Rb2Li2CaZnSe4 in C222, +3.38% shear strain between [010] and [001] by hybrid DFT (HSE06) -> calculated bandgap energy 3.0 eV
ZnAlAsS in R3m by PBEsol+D3(BJ) -> calculated bandgap energy 1.2 eV
BeAl2SiN4 in I-42m by WC -> calculated bandgap energy 3.3 eV
Ba2SrSeO6 in Fm-3m by r2SCANh -> calculated bandgap energy 4.2 eV
Mg$_{2}$Pb$_{3}$S$_{3}$Se$_{2}$ in R$\bar{3}$m, no. 166, ε$_{biax}$ = +2% in the (10$\bar{1}$0) plane by HISS -> calculated bandgap energy 1.1 eV
CrRh$_{2}$ in Immm, no. 71, lattice fixed to that of MoRh$_{2}$ by DFT (PBEsol) -> calculated bandgap energy 0.0 eV
Ni$_{5}$Cu in P4/mmm, no. 123 by PBEsol+DMFT -> calculated bandgap energy 0.0 eV
Cs$_{2}$CaCd$_{2}$S$_{4}$ in C2/m, no. 12, under uniaxial strain of +1.2% in the [100] direction by vdW-DF3-opt1 -> calculated bandgap energy 1.8 eV
Mg$_{3}$Be$_{3}$Se$_{4}$Te$_{2}$ in P3m1, no. 156 by r2SCANh -> calculated bandgap energy 2.4 eV
Au$_{2}$CuIn in I4/mmm, no. 139 by DFT-LDA -> calculated bandgap energy 0.0 eV
pyrochlore Lu$_{2}$Ti$_{2}$O$_{7}$ by mBEEF -> calculated bandgap energy 3.2 eV
NbTi2Ru3 in P4/mmm by DFT (PBEsol) -> calculated bandgap energy 0.0 eV
CdIn$_{2}$GeO$_{6}$ in R$\bar{3}$, no. 148, lattice fixed to that of CdIn$_{2}$SiO$_{6}$ by hybrid DFT (HSE06) -> calculated bandgap energy 2.8 eV
Ba2Lu2O5 in P4/mmm, +1.5% biaxial strain in the (001) plane by hybrid DFT (HSE06) -> calculated bandgap energy 3.4 eV
ZnHfO$_{3}$ in R3c, no. 161 by r2SCAN+D3(BJ) -> calculated bandgap energy 4.3 eV
GeO$_{2}$ in Ima2, no. 46 by DFT (PBEsol) -> calculated bandgap energy 3.6 eV; vs lab value: GeO2 (rutile, P42/mnm): band gap = 4.68 eV
Na$_{2}$PbI$_{4}$ in Cmmm, no. 65 by DD-RSH-CAM -> calculated bandgap energy 4.4 eV
V2Au in P-1 by HISS -> calculated bandgap energy 0.0 eV
NaSbS$_{2}$ in C2/c, no. 15, lattice fixed to that of NaAsS$_{2}$ by DFT-LDA -> calculated bandgap energy 0.0 eV; vs lab value: unstrained NaSbS2 (monoclinic, C2/c): band gap = 1.73 eV (powder, 300 K, UV-Vis diffuse reflectance)
HfV$_{2}$S$_{2}$Se$_{4}$ in P3m1, no. 156 by HISS -> calculated bandgap energy 0.0 eV
SiGeO4 in I41/a by HSE06+D3(BJ) -> calculated bandgap energy 5.5 eV
ordered Ge$_{0.625}$Si$_{0.375}$ in R3m, no. 160 by rev-vdW-DF2 -> calculated bandgap energy 0.5 eV
ordered Mg$_{0.125}$Cd$_{0.875}$Te in P3m1, no. 156 by mBEEF -> calculated bandgap energy 1.4 eV
ordered Mo$_{0.5}$W$_{1.5}$Ta in Cmm2, no. 35 by hybrid DFT (HSE06) -> calculated bandgap energy 0.0 eV